Computed values

Calculations on the zinc nickel oxide ZnNiO2 in R-3m, no. 166 with LDA yield a maximum site-projected spin moment of 1.461 μ_B.
With LDA, we obtain for vanadium(II) chloride in C2/m, no. 12 (-2% (001) biaxial strain) a maximum site-projected spin moment of 2.814 μ_B.
With PBE+U, we obtain for the calcium gallium vanadium oxide Ca2GaVO6 in Fm-3m, no. 225 a maximum site-projected spin moment of 0.000 μ_B.
With PW91, we obtain for the hafnium zirconium titanium selenide HfZrTi2Se8 in Pmm2, no. 25 a maximum site-projected spin moment of 0.376 μ_B.
Calculations on the manganese cobalt silver oxide Mn4Co3AgO12 in R-3, no. 148 with PBE+U yield a maximum site-projected spin moment of 3.710 μ_B.
With PBEsol, we obtain for lacunar spinel Mo4AlS8 in F-43m, no. 216 (+0.75% (001) biaxial strain) a maximum site-projected spin moment of 0.106 μ_B, a strain energy of 0.854 meV/atom and a half-trace of the in-plane stress tensor (compression negative) of 1.190 GPa.
Calculations on CuFePt2F12 in P-1 (-2.25% uniaxial strain along [100], other dimensions held) with PBEsol yield a maximum site-projected spin moment of 3.880 μ_B, a strain energy of 1.550 meV/atom and a uniaxial stress (tension positive) of -1.206 GPa.
Calculations on epsilon-LiV2O5 with PBE+D3(BJ) yield a maximum site-projected spin moment of 0.353 μ_B.
Calculations on Mn2BiSb3O8 in Ama2, no. 40 with r2SCAN yield a maximum site-projected spin moment of 4.510 μ_B.
When Ca2NiWO6 (P21/c) is measured, the ordered moment is 1.94 μB (for Ni, at 10 K, by neutron diffraction, on a powder). Calculations on the calcium nickel tungsten oxide Ca2NiWO6 in Fm-3m, no. 225 with PBE yield a maximum site-projected spin moment of 1.711 μ_B.
Calculations on Na4MnSiF12 in R-3m with LDA yield a maximum site-projected spin moment of 2.845 μ_B.
With HSE06, we obtain for the potassium lanthanum chromium oxide KLaCr2O6 in P4/mmm, no. 123 (P = 2 GPa) a maximum site-projected spin moment of 1.758 μ_B.
In the lab, unstrained Na2NiAlF7 (phase not stated) shows an ordered moment of 1.1 μB (for Ni, 4.2 K, neutron diffraction). With HSE06, we obtain for weberite-type Na2NiAlF7 (shear strain of +1.2% between the [100] and [001] directions) a maximum site-projected spin moment of 1.760 μ_B.
With PBE, we obtain for the tantalum nickel phosphide Ta4NiP in P4/mcc, no. 124 a maximum site-projected spin moment of 0.000 μ_B.
Calculations on the hafnium nickel germanide HfNiGe in F-43m, no. 216 (constrained to the HfNiSn lattice) with PBEsol yield a maximum site-projected spin moment of 0.000 μ_B, a Poisson's ratio (Voigt–Reuss–Hill average) of 0.205, a longitudinal sound speed in the polycrystalline material of 4.309 km s⁻¹, a transverse wave speed cT in a polycrystalline solid of 2.624 km s⁻¹ and a Debye temperature from elastic constants of 327.1 K.
Calculations on the nickel tin niobium oxide NiSnNb2O8 in C2/m, no. 12 (-0.5% (001) biaxial strain) with PBE yield a maximum site-projected spin moment of 1.576 μ_B, a strain energy of 0.494 meV/atom and a half-trace of the in-plane stress tensor (compression negative) of -0.869 GPa.